Calculated properties

Q: What does rev-vdW-DF2 give for WMnF$_6$ (space group R$\bar{3}$, No. 148) (remark: doubtful: it includes the strain energy of another functional's geometry)?
A: The ΔE$_f$ is -2.37 eV atom⁻¹.

Q: What does DFT (LDA) give for ordered CuGaSe$_{1.5}$S$_{0.5}$ (space group C2, No. 5) (pressure: 4 GPa) (remark: without LO-TO splitting)?
A: The ω$_{max}$(Γ) is 361 cm⁻¹.

Task: estimate the DFT-HSE06 result for Zn2Ga2O5 (space group R3m) (-1.5% biaxial strain in the (10-10) plane).
Answer: volume 10.8 Å³/atom

Task: estimate the vdW-DF3-opt2 result for Ni$_6$ZrSi$_4$ (space group P$\bar{6}$m2, No. 187).
Answer: DOS within ~0.4 eV of E$_F$ 0.502 states/eV per atom

Q: What does PET-OMAD-S (machine-learned potential) give for AlInTe$_3$ (space group R32, No. 155) (remark: without LO-TO splitting)?
A: The ω$_{max}$(Γ) is 253 cm⁻¹.

Q: What does DFT-PBEsol give for Al$_2$Na$_2$PoTe$_3$ (space group Fmm2, No. 42)?
A: The aggregate shear-wave velocity V$_S$ is 1.248 km/s and the Debye temperature (elastic) is 136.9 K.

Task: estimate the SevenNet-0 (machine-learned potential) result for InRh$_2$Cd (space group Fm$\bar{3}$m, No. 225).
Answer: maximum zone-centre phonon frequency ω$_{max}$ of the modelled cell 167.7 cm⁻¹

Q: What does DFT-r2SCAN give for OsTaLiGe (space group F$\bar{4}$3m, No. 216)?
A: The ΔE$_f$ is -0.42 eV atom⁻¹.

Q: What does HISS+SOC give for Zr$_2$HfSc (space group P4/mmm, No. 123)?
A: The volume is 23.7 Å³/atom.

Task: estimate the DFT-PBEsol result for Mg2Pd (space group I4/mcm).
Answer: Hill shear modulus 29.38 GPa, modulus of elasticity (Hill average) 76.64 GPa, single-crystal elastic constant C11 93.99 GPa, single-crystal elastic constant C12 66.74 GPa, single-crystal elastic constant C13 31.58 GPa and single-crystal elastic constant C33 140.2 GPa

Q: What does OFR2 give for Ta2GeP (space group Pc) (remark: doubtful: the cell and its end members may not have kept one structure)?
A: The mixing energy relative to TaGe and TaP in the I41md structure is 15.05 meV per atom.

Q: What does r2SCAN-L give for CdCN2 (space group I-4m2)?
A: The volume is 17.0 Å³/atom.
Experimentally, CdCN2 (R-3m) has a volume of 13.10 Å³/atom (diffraction).

Task: estimate the DFT-HSE06 result for InTi$_2$C (space group P6$_3$/mmc, No. 194) (+1.2% (10$\bar{1}$0) biaxial strain).
Answer: calculated energy gap 0.00 eV
In the lab, unstrained InTi2C (P63/mmc) shows a band gap of 0 eV (a metal, no gap).

Q: What does DFT-r2SCAN give for SbRh$_3$ (space group Pm$\bar{3}$m, No. 221) (ε$_{biax}$ = +2.4% in the (001) plane, all other strains zero) (remark: without LO-TO splitting)?
A: The ω$_{max}$(Γ) is 207 cm⁻¹.

Q: What does DFT-PBEsol give for PbN3Cl (space group P21/m, No. 11) (+2.4% uniaxial strain along [001])?
A: The energy difference ΔE with respect to the unstrained lattice is 0.958 meV per atom and the axial stress under uniaxial loading (tensile positive) is 0.728 GPa.

Task: estimate the PET-MAD-S 1.6 (machine-learned potential) result for Nb2Ni3Co (space group R-3m).
Answer: lowest zone-centre optic mode frequency (negative when imaginary) -30.21 cm⁻¹

Q: What does vdW-DF2 give for CuRbS (space group P6$_3$/mmc, No. 194)?
A: The calculated smallest direct gap is 0.184 eV.

Task: estimate the optB88-vdW result for Cu$_3$Ir$_2$Pt (space group P$\bar{6}$m2, No. 187) (+2.25% (0001) biaxial strain).
Answer: calculated energy gap 0.00 eV

Q: What does MACE-MPA-0 (machine-learned potential) give for Cs3RbTe2 (space group P-4m2) (at 0.5 GPa)?
A: The volume is 54.7 Å³/atom.

Task: estimate the DFT-PBEsol result for SnInCa$_2$ (space group P4/mmm, No. 123).
Answer: bulk modulus B$_0$ 39 GPa

Q: What does EAM (force field) give for Ni$_5$Ta (space group Cmmm, No. 65) (-1.5% (001) biaxial strain)?
A: The volume is 11.4 Å³/atom.

Task: estimate the DFT-r2SCAN result for Al$_2$BeSiN$_4$ (space group I$\bar{4}$2m, No. 121) (remark: doubtful: two programs disagree under PBEsol).
Answer: c-axis lattice thermal conductivity at room temperature 115.7 W/(m K)

Task: estimate the PET-MAD-S 1.6 (machine-learned potential) result for chalcopyrite copper aluminum disulfide (+2% strain applied along the [001] axis).
Answer: volume 18.4 Å³/atom
When unstrained CuAlS2 (I-42d) is measured, the volume is 18.38 Å³/atom (diffraction).

Task: estimate the WC result for CuSr$_2$O$_4$ (space group I4/mmm, No. 139).
Answer: DOS within ~0.2 eV of E$_F$ 0.598 states/eV per atom